First-principles data

compound, symmetry, system, theory, remark, result, expt.
Zr₃CN, R3c, -, GGA-PBE, -, DOS within ~0.4 eV of E_F 0.606 states/eV per atom, -
B1 PbTe, -, -, GGA-PBE, -, average volume per atom 35.4 Å^3/atom, volume = 29.18 Å³/atom (diffraction)
body-centered cubic Nb, -, -, r²SCAN, -, DOS within ~0.2 eV of E_F 1.372 states/eV per atom; average band velocity magnitude at E_F 6.170 10⁵ m/s, -
VFe2Al, Fm-3m, "(110) surface, 4.0 Å film", GGA-PBEsol, doubtful, mean NN distance 2.274 Å; slab thickness d between the centres of the outermost atoms 2.477 Å; minimum interatomic distance 2.209 Å, -
HfSi₂, -, "thin film exposing the (110) face, thickness ≈ 11 Å, Nb substituted for the outermost Hf", GGA-PBE, -, DOS within ~0.2 eV of E_F 0.452 states/eV per atom, -
(100)-oriented GaAl₅ surface, C2/m, 6.0 Å slab, GGA-PBEsol, -, work function Φ 4.46 eV, -
In₂GaAl₃P₆, P31m, -, GGA-PBEsol, -, average volume per atom 21.9 Å^3/atom, -
In₄Ga₂AsP₂Sb₃, P1, -, PET-MAD-S 1.6 (machine-learned potential), -, "longitudinal sound velocity v_l (polycrystalline) 4.111 km/s; speed of sound (shear waves, polycrystal) 2.294 km/s; Debye temperature from elastic wave velocities 249.3 K", -
(100)-oriented FeSeS surface, Pmn2₁, 3.5 Å slab, GGA-PBEsol, doubtful, calculated band gap 0.00 eV, -
MgHfO₃, R3c, -, GGA-PBEsol, -, cell length a 5.250 Å; c 14.14 Å, -
InSb-I, -, -, revPBE, -, average volume per atom 37.5 Å^3/atom, volume = 34.12 Å³/atom (diffraction)
TiTa₃Al₂C₂, P3m1, "neutral Ta vacancy defect (site 2 of 3), relative to the pure elements, supercell of 32 atoms", GGA-PBEsol, doubtful, formation energy E_f 3.95 eV, -
TaVWN₃, P6̄, "Nb-for-Ta substitution, 25% Nb substitution", GGA-PBEsol, -, DOS within ~0.4 eV of E_F 0.555 states/eV per atom, -
K₂PtCl₄, P4/mmm, "Sb-for-Pt substitution, 25% Sb substitution", GGA-PBE, -, cell length a 7.293 Å; c 4.130 Å; mean dopant–neighbour distance over the 4 closest atoms 2.644 Å; relative variation of the volume per atom 1.736 %, -
Ti2CrN3, Immm, "(001) surface, 17.5 Å film", GGA-PBEsol, -, work function Φ 3.44 eV, -
NbWS₂Se₂, P6̄m2, "Br-for-Se substitution, 25% Br substitution", PBE+D3(BJ), -, cell length a 3.265 Å; c 12.49 Å; mean dopant–neighbour distance over the 3 closest atoms 2.631 Å; relative variation of the volume per atom 0.372 %, -